1. CaMgSb in I4/mmm, (100) surface, 6.6 Å film: DFT (PBEsol) density of states within about 0.2 eV of the Fermi level 0.454 states/eV per atom
2. Cs4RuO4 (cesium ruthenium oxide) in C2/m, (010)-oriented surface, 6.6 Å film: DFT (r2SCAN) net magnetic moment 0.22 μB/atom
3. GdAgGe (gadolinium silver germanide) in P-62m: DFT (PBEsol) density 9.190 g/cm³, mean distance to the nearest neighbour 2.797 Å, lattice constant a 7.087 Å, lattice constant c 4.209 Å, mean distance from Ge to its 9 nearest neighbours 2.872 Å; vs measured: a = 7.154, c = 4.237 Å (single crystal, single-crystal X-ray diffraction)
4. ZnCdO4 (zinc cadmium oxide) in P21/c: DFT (PBEsol) hole mass (harmonic mean over directions) 1.135 m_e, shear modulus (Hill average) 49.33 GPa, Young's modulus (Hill average) 132.2 GPa, highest zone-centre vibration of the computed cell 853.6 cm⁻¹, energy of mixing from ZnO2 and CdO2 in the Pa-3 structure 26.35 meV/atom, Poisson's ratio (Hill average) 0.340
5. Rh2Pt7 in P-31m: DFT (PBEsol) density of states within about 0.4 eV of the Fermi level 1.559 states/eV per atom
6. Al2In4P3As3 in R3: PET-OMAD-S (machine-learned potential) bulk modulus 64 GPa
7. Li2CdSiO4 in Pmn21, In substituting for Si, 1 in 4: DFT (PBEsol) substitution energy 7.74 eV
8. TiRh2Si (titanium rhodium silicide) in I4/mmm, neutral titanium-on-rhodium antisite defect (Ti_Rh), 32-atom cell, from the pure elements: DFT (r2SCAN) formation energy 0.96 eV
9. V2CrMn in P4/mmm, Mo substituting for Mn, 1 in 8: HSE12 density of states within about 0.4 eV of the Fermi level 0.465 states/eV per atom
10. SrNi2Si2N in I4/mmm: vdW-DF-cx calculated band gap 0.00 eV
11. Sb4Te3 in R-3m, titanium at the antimony position (Ti_Sb) (6-fold site), 1 in 16: DFT (r2SCAN) (remark: doubtful: the moment doesn't fit the electron count, so bands are partly filled on this k-mesh) net spin moment of the cell 1.158 μB, largest spin moment on one atom 1.037 μB
12. (100)-oriented GeO2 surface in Pna21, 5.2 Å film: WC electron affinity 4.45 eV
13. LaSnSe (lanthanum tin selenide) in P4/nmm, (100)-oriented surface, 12.5 Å film: r2SCAN+SOC surface energy 0.90 J/m2
14. Hf3RhPd2Al3 intermetallic, (10-10)-oriented film, about 12 Å thick (on the ordered crystal's own axes), with Ag for the outermost Pd: hybrid DFT (HSE06) density of states within about 0.2 eV of the Fermi level 0.464 states/eV per atom
15. Ag4Al5 intermetallic in I4/mmm, (100)-oriented surface, 17.1 Å film: DFT (r2SCAN) (remark: doubtful) density of states within about 0.2 eV of the Fermi level 0.340 states/eV per atom
16. RbInP (rubidium indium phosphide) in C2/m, (010)-oriented surface, 6.2 Å film: r2SCAN+rVV10+SOC surface energy 0.63 J/m2
17. Li7TaO6 (lithium tantalum oxide) in R3, rhenium at the tantalum position (Re_Ta), 1 in 4: DFT (LDA) net spin moment of the cell 2 μB, largest spin moment on one atom 1.274 μB
18. Na2TiNi2S4 (sodium titanium nickel sulfide) in C2/m, (010)-oriented surface, 5.2 Å film: DFT (PBEsol) density of states within about 0.2 eV of the Fermi level 0.617 states/eV per atom, spin polarisation near the Fermi level -28.88 %, largest spin moment on one atom 0.696 μB
19. Sc2ZrGa2 intermetallic in P4/mbm, silicon at the gallium position (Si_Ga), 1 in 12: DFT (r2SCAN) substitution energy -0.40 eV
20. ScAl4N5 (scandium aluminum nitride) in Immm: DFT (r2SCAN) mean electron effective mass 0.53 m_e
21. CaAuAs in P-6m2, (11-20) surface, 15.2 Å film: DFT (PBEsol) work function 3.91 eV
22. V4AlS8 in F-43m, Br substituting for S (4-fold site), 1 in 16: DFT (PBEsol) substitution energy 0.28 eV
23. GaSc3CN in P-3m1, zinc at the gallium position (Zn_Ga), 1 in 6: DFT (r2SCAN) lattice constant a 3.249 Å, mean distance from the doped site to its 12 nearest neighbours 3.170 Å
24. VSnS4 in Pmn21, sheet, 2 layers: optB86b-vdW net magnetic moment 0.14 μB/atom